Computed values

| formula | symmetry | system | method | remark | result | expt. |
|---|---|---|---|---|---|---|
| Ca7Ce8Re8MnH48 | F-43m, cubic | - | r2SCAN | - | V/N 11 A^3/atom | - |
| BiInS$_{3}$ | P2$_{1}$/m | - | HSE06 | - | calculated E$_{g}$^dir 2.17 eV; calculated band gap with SOC 1.40 eV | BiInS3 (Pnma): band gap = 1.3 eV (film, 500 nm, optical absorption) |
| (001) Ba$_{6}$RhAu$_{3}$ surface | P2$_{1}$/c | - | r2SCAN | - | meta-GGA (r2SCAN) adsorption energy for *H -0.70 eV; adsorption energy of CO calculated with the r²SCAN functional -1.936 eV; r²SCAN adsorption energy difference ΔE_H − ΔE_CO 1.24 eV | - |
| Hf3Pd4As4 | Pm | (20-1) surface | r2SCAN | - | γ$_{surf}$ 1.3 J/m^2 | - |
| Y$_{3}$Ni$_{6}$Pb$_{5}$ | Immm | neutral nickel vacancy defect, Ni-rich conditions | r2SCAN | - | ΔE$_{f}$ 0.2 eV | - |
| Fe$_{7}$Co | Im$\bar{3}$m | interstitial aluminum atom | r2SCAN | with one Fe atom pushed out of its site | ΔV on adding one Al atom 21.9 Å³ | - |
| Mg$_{2}$Ge$_{3}$O$_{8}$ | R$\bar{3}$m | - | r2SCAN | - | magnetization M 0.0 μB per atom | - |
| Pd15P2 | R-3 | (11-23) surface | r2SCAN | - | γ$_{surf}$ 1.5 J/m^2 | - |
| InSbSe$_{3}$ | Pnma | - | HSE06 | - | calculated E$_{g}$^dir 1.79 eV | band gap = 0.92 eV (optical measurement) |
| Gd$_{4}$Ni$_{3}$C$_{5}$ | C2/m | - | r2SCAN | - | V/N 15 A^3/atom | - |
| FeMo7S16 | P-6m2 | - | r2SCAN+rVV10 | - | crystallographic density D$_{x}$ 4.77 g/cm³; signed distance to the hull of all other phases (positive above) 83 meV/atom; atomization energy per atom 4.86 eV atom⁻¹; electronic DOS g(E$_{F}$) 0.08 per eV per atom | - |
| C40 CrSi2 | P6222 | - | DD-RSH-CAM | - | calculated band gap 1.3 eV | band gap = 0.35 eV (C40 hexagonal, indirect) |
| lanthanum lutetium oxide (LaLuO$_{3}$) | Pnma | (210) surface | r2SCAN+rVV10 | - | γ$_{surf}$ 1.6 J/m^2 | - |
| L12 NbRh$_{3}$ | - | - | r2SCAN | - | formation energy per atom -0.6 eV atom⁻¹ | - |
| Lu$_{2}$IrAg | Fm$\bar{3}$m | - | r2SCAN+rVV10 | - | modulus of rigidity 41 GPa; E 112 GPa | - |
| Pd8Ge2As | C2/m | - | r2SCAN | - | crystallographic density D$_{x}$ 10.63 g/cm³; signed distance to the hull of all other phases (positive above) 5 meV/atom; atomization energy per atom 4.38 eV atom⁻¹; electronic DOS g(E$_{F}$) 0.32 per eV per atom | - |
| Bi$_{2}$Al$_{4}$O$_{9}$ | Pbam | - | HSE06 | - | n-type Fermi surface complexity factor N$_{v}$*K* from HSE06 1.1; HSE06 conduction-band effective mass in the light-mass direction 0.51 m_0; maximum eigenvalue of the electron effective mass tensor at the HSE06 level 1.31 m_0; smallest HSE06-calculated vertical energy difference between the electron band and the next band near the CB edge 0.57 eV; assured electron Fermi-surface complexity factor N$_{v}$*K* at the HSE06 level 1.1; assured m*$_{DOS}$,e (HSE06) 0.69 m_0 | - |
| gamma-magnesium orthogermanate | - | interstitial copper atom | the study of a defect (r2SCAN, against HSE06's band edges) | - | mid-gap defect formation energy in the most favourable chemical-potential limit 4.29 eV; E$_{f}$(Cu_i) at E$_{F}$ = E$_{VBM}$ + E$_{g}$/2 with μ_Cu at its elemental value 4.29 eV | - |
| Y3Pd2 | R-3 | (10-11) surface | r2SCAN+rVV10 | - | workfunction 3.3 eV | - |
| (10$\bar{1}$3) SrNi$_{2}$Ge surface | P6$_{3}$/mmc | spin-restricted | PBEsol | - | γ$_{surf}$ 1.2 J/m^2 | - |
| Sr$_{2}$GeTe$_{2}$Se$_{2}$ | P2$_{1}$/m | - | r2SCAN+rVV10 | - | equilibrium crystal shape (ECS) elongation 1.21; flatness of the equilibrium crystal habit 1.126; surface area fraction of the dominant form on the equilibrium crystal shape 43 %; average surface energy γ$_{avg}$ of the Wulff particle 0.38 J/m^2; nanoparticle formation energy (size 5 nm) -1.241 eV atom⁻¹; equilibrium crystal shape (ECS) sphericity Ψ 0.87 | - |
| HgCd$_{2}$Te$_{3}$ | Cc | interstitial zinc atom | a hydrogen-like model (on r2SCAN+rVV10's band mass) | a hydrogen-like estimate | donor ionisation energy (E$_{C}$ − E$_{D}$) 0.01 eV; energy separation between the deepest defect level and the nearest band edge 0.02 eV | - |
| Dy4RuTe | Pnma | - | r2SCAN | 4f moments left out | magnetization M 0.0 μB per atom | - |
| (105) Sc$_{2}$ZrN surface | Immm | - | r2SCAN+rVV10 | - | γ$_{surf}$ 1.6 J/m^2 | - |
| (112) orthorhombic trichromium dicarbide surface | - | spin-restricted | PBEsol | - | workfunction 4.7 eV | - |
| Ca$_{2}$Cu$_{2}$HfS$_{5}$ | C2/m | - | r2SCAN+rVV10 | - | formation energy per atom -1.6 eV atom⁻¹ | - |
| LaScSe$_{3}$ | Pnma | - | HSEsol | - | magnetization M 0.0 μB per atom | - |
| Hf3Zn4Ga4 | Immm | - | r2SCAN | - | formation energy per atom -0.3 eV atom⁻¹ | - |
| Mg$_{7}$Hg$_{8}$RhO$_{16}$ | C2/m | - | r2SCANh | - | formation energy per atom -1.5 eV atom⁻¹ | - |
| Er$_{2}$PdSi$_{3}$ | P6/mmm | - | r2SCAN | - | modulus of rigidity 70 GPa; E 174 GPa | - |
| Pr$_{3}$Ni$_{13}$B$_{2}$ | P6/mmm | - | r2SCAN | - | bulk elastic modulus 157 GPa | - |
| YTa63N64 | Fm-3m | - | PBEsol | - | V/N 11 A^3/atom | - |